DFT (PBE) predicts that GeCSi6 (space group No. 6) (-1.5% (001) biaxial strain) has a volume of 18 Å³/atom. rVV10 predicts that cubic PbTiO3 (space group Pm-3m) (started as Pmmm) has a volume of 13 Å³/atom. Measurements on PbTiO3 (P4mm) find a volume of 12.63 Å³/atom (diffraction). DFT (PBEsol) predicts that PbH2 (lead(II) hydride) (space group No. 62) has a volume of 16 Å³/atom. r²SCAN+D3(BJ) gives rock-salt NaBr (space group Fm-3m) a volume of 26 Å³/atom. In experiments on NaBr (Fm-3m), the volume is 26.65 Å³/atom (305 K, diffraction). DFT (PBE) gives orthorhombic lanthanum orthotantalate a volume of 14 Å³/atom. As measured, it has a volume of 13.63 Å³/atom (diffraction). DFT (PBE) predicts that NbWO4 (space group No. 14) has a volume of 11 Å³/atom. DFT (PBEsol) gives InPO4 (indium(III) phosphate) (space group No. 62) (-2.4% strain applied along the [010] axis) a volume of 12 Å³/atom. Experimentally, unstrained InPO4 (Cmcm) has a volume of 11.75 Å³/atom (diffraction). DFT (PBEsol) gives SiGe5N8 (space group Pm) a volume of 12 Å³/atom. SevenNet-l3i5 (machine-learned potential) predicts that HfGeW2O10 (space group No. 25) has a volume of 13 Å³/atom. SevenNet-0 (machine-learned potential) predicts that CuInCr2Se6 (space group No. 146) (remark: doubtful: it relaxed to a cell whose proportions differ from the given one's by over 8%) has a volume of 22 Å³/atom. MACE-MPA-0 (machine-learned potential) predicts that SiGe7 (space group Pmm2) (+1% biaxial strain in the (001) plane) has a volume of 23 Å³/atom. MACE-MPA-0 (machine-learned potential) predicts that Cu3Au-type MnNi3 (-2% strain applied along the [111] axis) has a volume of 11 Å³/atom. Experimentally, unstrained MnNi3 (Pm-3m) has a volume of 11.60 Å³/atom (diffraction). PET-OMAD-S (machine-learned potential) gives IrPdSi4 (space group No. 166) (at 2 GPa) a volume of 15 Å³/atom. TPSS gives Li (metallic lithium) (space group No. 229) a volume of 21 Å³/atom. Experimentally, it has a volume of 21.05 Å³/atom (20 K, diffraction). DFT (PBE) predicts that Hg2SnSe2Te (space group No. 139) has a volume of 27 Å³/atom. DFT (PBEsol) gives TlCuO (space group P4322) a volume of 20 Å³/atom. MACE-MPA-0 (machine-learned potential) predicts that GeSb2Te4 (GST-124) (space group No. 119) has a volume of 32 Å³/atom. MACE-MPA-0 (machine-learned potential) predicts that ordered Cd0.8Zn0.2Te (space group No. 8) (-1.5% (001) biaxial strain) has a volume of 35 Å³/atom. Tersoff (force field) gives wurtzite SiGe (space group P63mc) a volume of 21 Å³/atom. DFT-LDA gives AlBAs2 (space group P-3m1) a volume of 18 Å³/atom. GFN1-xTB (tight binding) predicts that hexagonal diamond Sn (space group P63/mmc) has a volume of 35 Å³/atom. In the lab, Sn (I41/amd) shows a volume of 27.05 Å³/atom (diffraction). DFT (PBEsol) predicts that CuPt-type In0.5Ga0.5As has a volume of 25 Å³/atom. DFT (PBE) gives Pb3Cu3Sb2WO14 (space group No. 150) a volume of 16 Å³/atom. PET-OMat-S (machine-learned potential) gives LaTiFe4Si4 (space group C2/m) (+1.5% uniaxial strain along [010]) a volume of 15 Å³/atom.